DFT results

thallium antimony sulfide (space group No. 15)
functional: HSE06
calculated E_g: 1.56 eV
measured: TlSbS2 (P-1): band gap = 1.42 eV (thermal gap, conductivity vs temperature)

La4CuTe8 (space group No. 6)
functional: r2SCAN+rVV10
calculated E_g: 0.00 eV

CuBe2BTe4 (space group No. 82)
functional: HSE06
calculated E_g: 1.77 eV

CsSnICl2 (space group No. 127)
functional: r2SCAN+rVV10
calculated E_g: 0.67 eV

hexagonal BiPO4 (space group P3121)
functional: G0W0 with spin-orbit coupling
calculated E_g: 5.94 eV
measured: BiPO4 (phase not stated): band gap = 3.85 eV

Ba2ZnTeO6 (space group Fm-3m)
functional: an optimally tuned hybrid with spin-orbit coupling
calculated E_g: 3.23 eV
measured: Ba2ZnTeO6 (12-layer polytype, R-3m): band gap = 3.52 eV (powder, UV-visible absorption)

LiYI4 (space group P2/m)
functional: DD-r2SCANH with spin-orbit coupling
calculated E_g: 3.63 eV

Mo2Al (space group I4/mmm)
functional: r²SCAN
calculated E_g: 0.00 eV

RuSiP (space group No. 14)
functional: HSE06
calculated E_g: 0.00 eV

Zn2MoO4(TeO3) (space group P21)
functional: HSE06
calculated E_g: 4.80 eV

CsSiTe3 (space group No. 9)
functional: r2SCAN+rVV10
calculated E_g: 1.41 eV

RbAlSiTe4 (space group P4/nbm)
functional: DD-r2SCANH with spin-orbit coupling
calculated E_g: 2.22 eV

NaAuTe (space group No. 62)
functional: r2SCAN+rVV10
calculated E_g: 1.35 eV

SrHg2P2 (space group P-3m1)
functional: HSE06
calculated E_g: 0.00 eV

BiSbTeS2 (space group No. 160), start: r²SCAN
functional: GW (G0W0 from r2SCAN)
calculated E_g: 1.14 eV

CuZrTaS5 (space group No. 36)
functional: HSE06
calculated E_g: 0.66 eV